## K3VO4 in I-42m, -2% biaxial strain in the (001) plane
DFT (PBEsol) results
lowest optical-branch frequency at the BZ center (negative for an imaginary mode): 63.01 cm-1
mean clamped-ion dielectric constant: 2.634
directionally averaged long-wavelength refractive index: 1.623
Δn (ne − no): 0.009

## BaMgO2 in #129, at 4 gigapascals
rigid-ion Morse (force field) results
V/N: 14.6 Å^3/atom

## Zn2Ge2P2SbAs in P1, +1.6% biaxial strain in the (001) plane
DFT (PBEsol) results
lowest optical-branch frequency at the BZ center (negative for an imaginary mode): 69.06 cm-1

## Ga3AlNAs3 in #6, biaxially strained by +0.5% in the (001) plane
GFN1-xTB (tight binding) results
V/N: 20.4 Å^3/atom

## Ca2RuGaN in #123
PET-OMat-S (machine-learned potential) results
bulk modulus: 80 GPa

## CoIr3Ni in Cm
r2SCAN+rVV10 results
average DOS within approximately ±0.4 eV of the Fermi level: 1.043 states/eV per atom
degree of spin polarisation around EF: -14.28 %
maximum site-projected spin moment: 1.914 Bohr magnetons

## Au2Pt in #71
r2SCAN meta-GGA results
bulk resistivity at room temperature: 2.9 μΩ cm

## Mg2AgAlSe4 in #121
PET-OMAD-S (machine-learned potential) results
formation energy: -0.89 eV atom⁻¹

## Cs2BaZn2Se4 in #12
r2SCAN meta-GGA results
static dielectric constant: 10.4

## ZnHfO3 in #161, uniaxially strained by +1.5% along [1-100], zero transverse strain
DFT (PBEsol) results
static dielectric constant: 34.6

## Zr3GeO8 in #121, biaxially strained by +1% in the (110) plane
r2SCAN meta-GGA results
V/N: 11.1 Å^3/atom
measured: unstrained Zr3GeO8 (I-42m): volume = 10.91 Å³/atom (diffraction)

## CdMg2S3 in #119
PET-OMAD-S (machine-learned potential) results
V/N: 23.2 Å^3/atom

## AgCoSe2 in #122
HSE06 hybrid DFT results
calculated Eg: 0.00 eV

## CaMo2O5 in #11, biaxially strained by -1.5% in the (100) plane
DFT (PBEsol) results
remark: doubtful: it relaxed to a cell whose proportions differ from the given one's by over 8%; without LO-TO splitting
highest phonon wavenumber at q = 0 (without LO–TO splitting): 842 cm-1

## Hf2MoTiN2 in #38
r2SCAN meta-GGA results
V/N: 13.7 Å^3/atom

## CdPbGeO4 in #26, under biaxial strain of +1.6% in the (100) plane, other dimensions fixed
DFT (PBEsol) results
remark: without LO-TO splitting
highest phonon wavenumber at q = 0 (without LO–TO splitting): 488 cm-1

## Ba4PC in #10
r2SCAN meta-GGA results
remark: doubtful: two programs disagree under PBEsol
cell length c: 8.251 Å

## TaSiCSn in #160
r2SCAN meta-GGA results
average DOS within approximately ±0.2 eV of the Fermi level: 0.666 states/eV per atom
average Fermi velocity: 3.516 10⁵ m/s

## La2AsTe in #123
PET-OMAD-S (machine-learned potential) results
V/N: 30.8 Å^3/atom

## BaZn2GeGa in I4mm
DFT (PBEsol) results
density: 6.507 g/cm³
average nearest-neighbor distance: 2.749 Å
unit-cell parameter a: 4.421 Å
cell length c: 10.72 Å
mean bond length between the Ga site and its 5 nearest neighbours: 2.591 Å

## Zr8AgAuIn2 in #12, biaxially strained by +2% in the (001) plane
r2SCAN meta-GGA results
average DOS within approximately ±0.4 eV of the Fermi level: 0.930 states/eV per atom
avg. in-plane stress (+ = tension): 1.343 GPa

## TaTiSi2C4 in #156
DFT (PBEsol) results
remark: without LO-TO splitting
highest phonon wavenumber at q = 0 (without LO–TO splitting): 822 cm-1

## ZrAg2In4 in #123
HSE06 hybrid DFT results
V/N: 22.1 Å^3/atom

## BaSr2CaO4 in #65, biaxially strained by -2.4% in the (001) plane
HSE06 hybrid DFT results
calculated lowest direct bandgap: 4.237 eV

## Fr2NaH3 in #139
LDA+SOC results
electron band mass: 0.54 m_e

## MoPt2Al in P4/mmm
EAM (force field) results
G_VRH: 46.04 GPa
polycrystalline Young's modulus (Hill): 127.6 GPa
elastic stiffness coefficient c11: 254.0 GPa
elastic stiffness coefficient c12: 132.7 GPa
elastic stiffness coefficient c13: 168.5 GPa
elastic stiffness coefficient c33: 219.8 GPa

## Al4P3Sb in #160, +1.2% uniaxial deformation along [0001]
HSE06 hybrid DFT results
calculated lowest direct bandgap: 1.361 eV

## Be2ZnCdTe4 in #7
SevenNet-0 (machine-learned potential) results
G_VRH: 15.06 GPa
polycrystalline Young's modulus (Hill): 40.77 GPa
νH: 0.354
polycrystalline longitudinal sound velocity: 3.530 km s⁻¹
isotropic aggregate VS: 1.678 km s⁻¹
elastic Debye temperature θD: 186.4 K

## Ti2AlSb3 in #115
LDA (VWN) results
average DOS within approximately ±0.2 eV of the Fermi level: 0.499 states/eV per atom

## Al2TeSe4 in #87, biaxially strained by +1% in the (001) plane
DD-r2SCANH results
calculated lowest direct bandgap: 2.743 eV

## Ge2SiC in #115, +2.25% uniaxial deformation along [110]
GFN1-xTB (tight binding) results
V/N: 18.1 Å^3/atom

## KLi2CuO2 in #139
SOGGA results
remark: doubtful
hole effective mass (harmonic mean over directions): 2.206 m_e